Computed values

[BEEF-vdW] Fe-Co-Pb compound Fe2CoPb in F-43m (remark: without LO-TO splitting): top zone-centre optical mode = 205 cm^-1
[PBEsol] NbCu5 in F-43m, at 6 GPa (remark: without LO-TO splitting): top zone-centre optical mode = 422 cm^-1
[PET-OMat-S (machine-learned potential)] Sn4AsSbBr2 in P2/m, on the lattice of Pb4AsSbBr2 (remark: without LO-TO splitting): top zone-centre optical mode = 124 cm^-1
[PBEsol] Y3Ag2Al in P4/mmm (remark: without LO-TO splitting): top zone-centre optical mode = 235 cm^-1
[PBEsol] hexagonal gallium nitride (remark: without LO-TO splitting): top zone-centre optical mode = 677 cm^-1; vs experimental value: highest zone-centre phonon 692 cm⁻¹ (300 K, inelastic x-ray scattering)
[LDA] nickel gallium phosphide (NiGaP) in F-43m (remark: without LO-TO splitting): top zone-centre optical mode = 239 cm^-1
[PBEsol] Sn2Pb3Se2Te3 in R3m (remark: without LO-TO splitting): top zone-centre optical mode = 141 cm^-1
[PBEsol] antiperovskite Ni3ZnC, +1.6% biaxial strain in the (001) plane, other dimensions held (remark: without LO-TO splitting): top zone-centre optical mode = 642 cm^-1
[r²SCAN] Rh-Au compound Rh5Au in P4/mmm (remark: without LO-TO splitting): top zone-centre optical mode = 234 cm^-1
[PBEsol] SrThBr6 in R-3, +2% biaxial strain in the (0001) plane (remark: without LO-TO splitting): top zone-centre optical mode = 186 cm^-1
[PET-OMat-S+D3(BJ) (machine-learned potential)] F in I4/m, at 2 GPa (remark: without LO-TO splitting): top zone-centre optical mode = 963 cm^-1
[HSE06] BaPbSe2 in P63/mmc (remark: without LO-TO splitting): top zone-centre optical mode = 170 cm^-1